Sr2Ru2CP2 [C2/m] by MS-B86bl => density of states within about 0.2 eV of the Fermi level 0.472 states/eV per atom
Pt2Pd2Fe5 [C2/m] by r²SCAN => density of states within about 0.2 eV of the Fermi level 0.704 states/eV per atom, spin polarisation near the Fermi level -66.62 %, largest spin moment on one atom 3.251 μB
IrCu5 intermetallic [R32], under biaxial strain of -2.25% in the (10-10) plane, other dimensions fixed by LDA => density of states within about 0.2 eV of the Fermi level 0.443 states/eV per atom
VFeGa intermetallic [I4mm] by rSCAN => density of states within about 0.2 eV of the Fermi level 0.502 states/eV per atom, mean Fermi velocity 2.213 10⁵ m/s
GeSb3 [R-3m] by MS2 => density of states within about 0.2 eV of the Fermi level 0.439 states/eV per atom
SnGe4C [Cm], -1.5% uniaxial deformation along [001] by r²SCAN => density of states within about 0.2 eV of the Fermi level 0.088 states/eV per atom, energy relative to the unstrained cell 1.655 meV/atom, uniaxial stress, positive in tension -1.598 GPa
Fe3Al2Si [P-3m1], +2% biaxial strain in the (0001) plane, other dimensions held by r2SCAN+SOC (remark: doubtful) => density of states within about 0.2 eV of the Fermi level 0.813 states/eV per atom, largest spin moment on one atom 0.933 μB, largest orbital moment on one atom, in size 0.038 μB
Al3Cu4 intermetallic [I4/mmm], at the lattice parameters of Ti3Cu4 by r²SCAN => density of states within about 0.2 eV of the Fermi level 0.185 states/eV per atom
IrAgCu2Al4 intermetallic [P3m1], -0.8% uniaxial deformation along [0001] by rev-vdW-DF2 => density of states within about 0.2 eV of the Fermi level 0.235 states/eV per atom
Ti6NiBi2 [P-62m] by HSE06 => density of states within about 0.2 eV of the Fermi level 0.616 states/eV per atom
CoCr2Se4 (cobalt chromium selenide) [C2/m], ε_biax = +1.5% in the (001) plane by OFR2 => density of states within about 0.2 eV of the Fermi level 0.343 states/eV per atom, spin polarisation near the Fermi level 82.15 %, largest spin moment on one atom 3.021 μB
IrMoO5 (iridium molybdenum oxide) [Amm2], at p = 6 GPa by LDA => density of states within about 0.2 eV of the Fermi level 0.263 states/eV per atom
Ag4Cu3Al intermetallic [I4/mmm] by LDA (VWN) => density of states within about 0.2 eV of the Fermi level 0.299 states/eV per atom
TiZrTaSe6 [P3m1] by LDA => density of states within about 0.2 eV of the Fermi level 0.422 states/eV per atom
Mn2CoPt2Ni3 intermetallic [Amm2] by GGA-PBEsol => density of states within about 0.2 eV of the Fermi level 1.032 states/eV per atom, spin polarisation near the Fermi level 19.00 %, largest spin moment on one atom 3.084 μB
Ta7Ni intermetallic [Im-3m] by AM05 => density of states within about 0.2 eV of the Fermi level 0.986 states/eV per atom
MnAu5Sb (manganese gold antimonide) [P4/mmm] by OFR2 => density of states within about 0.2 eV of the Fermi level 0.411 states/eV per atom, spin polarisation near the Fermi level -15.30 %, largest spin moment on one atom 4.155 μB
LiTi2C (lithium titanium carbide) [R-3m] by GGA-PBEsol => density of states within about 0.2 eV of the Fermi level 0.864 states/eV per atom, mean Fermi velocity 2.110 10⁵ m/s, spin polarisation near the Fermi level -10.95 %, largest spin moment on one atom 0.164 μB
NiAuAg3In intermetallic [P-6m2] by HSE06 => density of states within about 0.2 eV of the Fermi level 0.280 states/eV per atom
PtPd3Ni2Si3 (platinum palladium nickel silicide) [Amm2] by vdW-DF2 => density of states within about 0.2 eV of the Fermi level 0.239 states/eV per atom
MoIr2Co intermetallic [Cmcm], ε_biax = -0.75% in the (001) plane by LDA => density of states within about 0.2 eV of the Fermi level 0.866 states/eV per atom
FeB (iron boride) [Pnma], spins antiparallel between neighbouring (010) planes by LDA (VWN) => density of states within about 0.2 eV of the Fermi level 1.022 states/eV per atom, largest spin moment on one atom 0.832 μB; vs lab value: FeB (Pnma): ordered moment = 1.1 μB (for Fe, 4 K, magnetisation)
Ti2MoCu intermetallic [Fm-3m] by LAK => density of states within about 0.2 eV of the Fermi level 0.770 states/eV per atom, mean Fermi velocity 3.602 10⁵ m/s
Zr3NbCN3 [Amm2] by LDA => density of states within about 0.2 eV of the Fermi level 0.322 states/eV per atom
HfSnTe4 (hafnium tin telluride) [C2/m] by r2SCAN+D3(BJ) (remark: doubtful) => density of states within about 0.2 eV of the Fermi level 0.324 states/eV per atom
Mn4Pt2CuAg [C222], +2% biaxial strain in the (001) plane by GGA-PBEsol => density of states within about 0.2 eV of the Fermi level 0.423 states/eV per atom, spin polarisation near the Fermi level -2.41 %, largest spin moment on one atom 3.545 μB, energy relative to the unstrained cell 10.84 meV/atom, mean in-plane stress, positive in tension 6.112 GPa
BaSr2Cu4 intermetallic [Immm], at the lattice parameters of BaSr2Ag4 by HSE06 => density of states within about 0.2 eV of the Fermi level 0.417 states/eV per atom
NbCo4Ag5 [P4/mmm] by GGA-PBEsol => density of states within about 0.2 eV of the Fermi level 1.103 states/eV per atom, spin polarisation near the Fermi level -65.48 %, largest spin moment on one atom 1.773 μB
Sc3TaCo4 [P4/mmm], -2% biaxial strain in the (001) plane by LDA => density of states within about 0.2 eV of the Fermi level 0.749 states/eV per atom
hexagonal Co3N, under biaxial strain of -1.5% in the (11-20) plane, other dimensions fixed by GGA-PBEsol => density of states within about 0.2 eV of the Fermi level 1.198 states/eV per atom, spin polarisation near the Fermi level -37.04 %, largest spin moment on one atom 0.773 μB, energy relative to the unstrained cell 7.711 meV/atom, mean in-plane stress, positive in tension -9.368 GPa
W2Au intermetallic [C2/m] by LDA => density of states within about 0.2 eV of the Fermi level 0.705 states/eV per atom
Mg2RhAl [P63/mmc] by OFR2 => density of states within about 0.2 eV of the Fermi level 0.569 states/eV per atom